Computed values

Pt3SeS5 [P3m1, no. 156] | rev-vdW-DF2 | volume: 18.6 Å³ per atom
chromium monosilicide (CrSi) [Pm-3m, no. 221] | DFT (PBE) | density: 5.532 g/cm³ | mean distance to the nearest neighbour: 2.499 Å | lattice constant a: 2.886 Å | shortest distance from Cr to another atom: 2.499 Å [experiment: CrSi (cubic, P213): density = 5.43 g/cm³ (theoretical density)]
Ga3Mn6MgAs3 [P-6m2, no. 187] | PET-OMat-S (machine-learned potential) | bulk modulus: 120 GPa
CuGaInO4 [R3m, no. 160], -0.75% uniaxial strain parallel to [11-20] | DFT (PBE) | mean transverse strain: 0.295 %
CuCo4Y4P8 [Amm2, no. 38] | DFT (PBE) | lattice constant a: 5.370 Å | lattice constant b: 5.368 Å | lattice constant c: 18.73 Å
tetragonal perovskite barium titanate, -2.4% isotropic strain within the (110) plane | GW (G0W0@PBEsol) | calculated smallest direct gap: 3.693 eV [experiment: unstrained BaTiO3 (tetragonal, P4mm): smallest direct gap = 3.05 eV (single crystal, 298 K, from k^2 extrapolation, optical absorption edge)]
Sr2CoNi2F10 [C2/m] | PBE+U | largest spin moment on one atom: 2.790 μB
Ba2LaTi3O9 [P-3m1] | DFT-LDA | energy of formation: -3.61 eV per atom
Cd2SeTe [P3m1, no. 156] | bond-order (force field) | volume: 30.7 Å³ per atom
yttrium niobate (YNbO4) [I-4m2, no. 119] | r2SCAN meta-GGA | volume: 14.7 Å³ per atom [experiment: YNbO4 (C2/c): volume = 12.22 Å³/atom (diffraction)]
cubic perovskite rubidium zinc fluoride [Pm-3m, no. 221], -1% isotropic strain within the (110) plane | DFT (PBEsol) | lowest optical phonon at the zone centre (negative if imaginary): 114.9 cm⁻¹ | mean electronic relative permittivity: 2.556 | long-wavelength refractive index (mean over directions): 1.599 [experiment: unstrained RbZnF3 (Pm-3m): refractive index = 1.508 (powder, at 589 nm, grain immersion)]
AlIn2Sb3 [C222, no. 21] | PET-OMat-S (machine-learned potential) | energy of formation: -0.12 eV per atom
NbTi2HfSi8 [Amm2, no. 38] | DFT-LDA | density of states within about 0.4 eV of the Fermi level: 0.341 states/eV per atom
2H-copper indium oxide, +2% uniaxial strain parallel to [0001] | DFT (PBEsol) (remark: doubtful: the gap is so narrow that the bands may be inverted) | hole mass (harmonic mean over directions): 2.857 m_e
cubic tantalum carbide, -1% isotropic strain within the (001) plane | DFT (PBE) (remark: without LO-TO splitting) | top optical phonon: 571 cm⁻¹
Co9WTa2 [R3m, no. 160], -0.75% uniaxial strain parallel to [11-20] | DFT (PBEsol) | lattice constant a: 5.069 Å | lattice constant c: 18.45 Å | density: 13.12 g/cm³ | mean distance to the nearest neighbour: 2.443 Å | shortest distance from W to its first shell of neighbours: 2.502 Å | longest distance from W to its first shell of neighbours: 2.545 Å
VLiCs2O4 [Cmc21, no. 36], +1% isotropic strain within the (001) plane | r2SCAN meta-GGA | calculated smallest direct gap: 4.545 eV
CaCdZn2O4 [Amm2], +3% biaxial strain in the (010) plane | PET-OMat-S+D3(BJ) (machine-learned potential) | energy relative to the unstrained cell: 13.21 meV/atom | mean in-plane stress, positive in tension: 4.651 GPa
AlY4N5 [I4/mmm, no. 139] | DFT (PBEsol) | density: 5.604 g/cm³ | mean distance to the nearest neighbour: 2.236 Å | lattice constant a: 3.387 Å | lattice constant c: 23.39 Å | mean distance from the Y site to its 6 nearest neighbours: 2.397 Å
AgScRb2Br6 [Fm-3m, no. 225], +4.5% isotropic strain within the (111) plane | DFT (PBE) | mean electron mass: 0.54 electron masses
LaInGa2S6 [P4/mmm] | SevenNet-l3i5 (machine-learned potential) (remark: doubtful: it relaxed to a cell whose proportions differ from the given one's by over 8%) | elastic constant C11: 36.70 GPa | elastic constant C12: 87.14 GPa | elastic constant C13: 56.07 GPa | elastic constant C33: 84.17 GPa | elastic constant C44: -17.69 GPa
rock-salt yttrium bismuthide | MACE-MPA-0 (machine-learned potential) (remark: without LO-TO splitting) | top optical phonon: 127 cm⁻¹
Li2Ag2Sn2Sb3As [Fmm2] | DFT (PBE) | lattice constant a: 9.257 Å | lattice constant b: 9.419 Å | lattice constant c: 12.48 Å | density: 5.537 g/cm³ | mean distance to the nearest neighbour: 2.719 Å
TiScSO6 [P312, no. 149] | DFT (PBE) | density: 3.884 g/cm³ | mean distance to the nearest neighbour: 1.835 Å | lattice constant a: 4.910 Å | lattice constant c: 4.524 Å | mean distance from the Sc site to its 6 nearest neighbours: 2.171 Å
Co3RuN [C2, no. 5] | DFT (PBE) | density of states within about 0.2 eV of the Fermi level: 1.262 states/eV per atom | spin polarisation near the Fermi level: -51.82 % | largest spin moment on one atom: 1.448 μB
beta-Si3N4 [P63/m], -0.5% uniaxial strain along [0001] | DFT (PBEsol) | mean electron mass: 0.50 electron masses [experiment: Si3N4 (amorphous): electron mass = 0.5 m_e (film, approximate value)]
Al2SeS [P3m1, no. 156], at p = 4.5 GPa | PBE+D3(BJ) | volume: 20.7 Å³ per atom
CuZnO2 [R3m] | DFT (PBE) (remark: without LO-TO splitting) | top optical phonon: 481 cm⁻¹
MoVS2Se2 [P-6m2], +1.2% biaxial strain in the (0001) plane | SCAN | net moment: 0.17 μB per atom
NbHfSrPbO6 [F-43m, no. 216] | DFT (PBEsol) | lattice constant a: 8.130 Å | density: 8.186 g/cm³ | mean distance to the nearest neighbour: 2.184 Å | shortest distance from Hf to its first shell of neighbours: 2.060 Å | longest distance from Hf to its first shell of neighbours: 2.060 Å
MgZnO2 [P3m1], +1% biaxial strain in the (0001) plane, other dimensions held | PW91 | hole mass (harmonic mean over directions): 0.871 m_e | energy relative to the unstrained cell: 2.350 meV/atom | mean in-plane stress, positive in tension: 2.830 GPa
ReSSe [P63mc, no. 186], at p = 1 GPa | rev-vdW-DF2 | lattice constant a: 3.144 Å | lattice constant c: 12.72 Å | density: 9.063 g/cm³ | mean distance to the nearest neighbour: 2.441 Å | shortest distance from S to its first shell of neighbours: 2.370 Å | longest distance from S to its first shell of neighbours: 2.370 Å